Calculated properties

* B-Ta2O5, neutral native oxygen interstitial (O_i), cell size N_atoms = 28: GW (G0W0@PBE) calculated largest spacing between adjacent energy levels near the Fermi level 4.210 eV, calculated E_LUMO − E_HOMO 4.210 eV [measured: undoped Ta2O5 (phase not stated): band gap = 4.0 eV]
* 12H-CdI2 (#164), isolated sheet, 3 ML: N12 calculated minimum direct energy gap 2.521 eV [measured: CdI2 (P63mc): smallest direct gap = 3.8 eV (at an unstated temperature, by optical reflectivity, on a single crystal)]
* NiIn6Bi2 (P31m): PBEsol near-Fermi-level density of states (DOS, window half-width ≈ 0.4 eV) 0.469 states/eV per atom
* TiMo3Se2Te6 (P3m1), neutral Se vacancy (next to 3 Ti), 36-atom cell: rVV10 (remark: doubtful: a reported test of magnetic order or of stability may not show what is said of it) near-Fermi-level density of states (DOS, window half-width ≈ 0.4 eV) 0.210 states/eV per atom
* monoclinic KCaBrI2 (#11): PET-MAD-S 1.6 (machine-learned potential) formation energy from the elements -2.05 eV atom⁻¹
* tetragonal Mg5Hf3 (#123), lead dopant on a magnesium site (PbMg) (site 3 of 3), site fraction 1/20: r2SCAN near-Fermi-level density of states (DOS, window half-width ≈ 0.4 eV) 0.625 states/eV per atom
* BiSb6As (R3m): SCAN calculated VBM–CBM gap 0.00 eV
* antifluorite Mg2Si, chromium dopant on a magnesium site (CrMg), site fraction 1/32: DSH calculated largest spacing between adjacent energy levels near the Fermi level 0.241 eV, calculated E_LUMO − E_HOMO 0.000 eV, total magnetic moment per cell 4 Bohr magnetons, maximum local spin moment 4.150 Bohr magnetons [measured: undoped Mg2Si (cubic, Fm-3m): band gap = 0.77 eV]
* Ag2In2Sn (P4/mbm), (101) surface, 7.6 Å film: r2SCAN+SOC work function φ 4.11 eV
* orthorhombic Mg4CuSe5 (#71): HSE06 calculated VBM–CBM gap 0.00 eV
* RhTeBr, neutral rhodium vacancy (VRh) in a sheet, cell size N_atoms = 36: HSE06 calculated largest spacing between adjacent energy levels near the Fermi level 0.579 eV, calculated E_LUMO − E_HOMO 0.000 eV
* tetragonal RuCo4Cu4 (#139): PBEsol mean atomic volume 11.2 Å³/atom
* B1 MgTe: M06-SX median energy of optical excitations 5.234 eV
* (110) monoclinic Ni3In4 surface (#12), 11.6 Å thin film: r2SCAN calculated VBM–CBM gap 0.00 eV
* (100) melilite-type Ba2CuGe2O7 surface, 12.7 Å thin film: HSE06 calculated VBM–CBM gap 2.34 eV
* tetragonal CaFeCoC2 (#119), cadmium dopant on a calcium site (CdCa), site fraction 1/5: WC near-Fermi-level density of states (DOS, window half-width ≈ 0.4 eV) 0.409 states/eV per atom
* (100) tetragonal Mg5Zn4 surface (#139), 4.4 Å thin film: PBEsol near-Fermi-level density of states (DOS, window half-width ≈ 0.2 eV) 0.482 states/eV per atom
* CaPtCuGa2 (I-4m2), (100) surface, 6.2 Å film: vdW-DF-cx (remark: doubtful: it includes the strain energy of another functional's geometry) surface energy 1.29 J/m²
* (100) tetragonal YRh2B2C surface (#139), 5.6 Å thin film: PBEsol work function φ 4.34 eV
* tetragonal ordered Mg0.5Zn0.5O (#115): PBEsol formation energy from the elements -2.05 eV atom⁻¹
* cubic Sc5AgSe8 (#216): PBEsol hole effective mass (harmonic mean over directions) 0.609 m0
* monoclinic Ga2Se3, cadmium dopant on a gallium site (CdGa) (site 2 of 2), site fraction 1/20: PBEsol+D3 (remark: doubtful: the moment doesn't fit the electron count, so bands are partly filled on this k-mesh) total magnetic moment per cell 0.750 Bohr magnetons, maximum local spin moment 0.283 Bohr magnetons
* Zr2Co2Cu (P4/mbm): PBEsol formation energy from the elements -0.24 eV atom⁻¹
* (010) monoclinic Sc4NS surface (#12), 8.4 Å thin film: PBEsol near-Fermi-level density of states (DOS, window half-width ≈ 0.2 eV) 1.007 states/eV per atom
* cubic ordered BaMo0.5W0.5O3 (#225): r2SCAN near-Fermi-level density of states (DOS, window half-width ≈ 0.4 eV) 0.195 states/eV per atom, maximum local spin moment 1.932 Bohr magnetons
* (110) monoclinic HfNb2Mo8 surface (#12), 9.3 Å thin film: HSE06 near-Fermi-level density of states (DOS, window half-width ≈ 0.2 eV) 0.694 states/eV per atom
* trigonal RbK2I3 (#164): PBEsol lowest optical phonon frequency at Γ (imaginary shown as negative) 40.27 cm^-1
* MgLa2SiO6 (R-3), Ga substituting for Si, 1 in 4: PBEsol total magnetic moment per cell 0.913 Bohr magnetons, maximum local spin moment 0.042 Bohr magnetons
* rutile NiF2 (P42/mnm), O substituting for F, 1 in 16: BEEF-vdW (remark: doubtful: it includes the strain energy of another functional's geometry) substitution energy E_sub 2.36 eV
* Rb3NiO2, (100) slab, thickness of about 9 Å, with substitution of the outermost Rb by K: HSE06 VBM depth below vacuum 2.27 eV
* cubic SrMoF6 (#225), sulfur dopant on a fluorine site (SF), site fraction 1/24: PBEsol substitution energy E_sub 3.24 eV
* Cd2Hg2Se3Te (P3m1), Sb substituting for Se (next to 1 Cd and 3 Hg), 1 in 12: PET-OMat-S (machine-learned potential) substitution energy E_sub 1.17 eV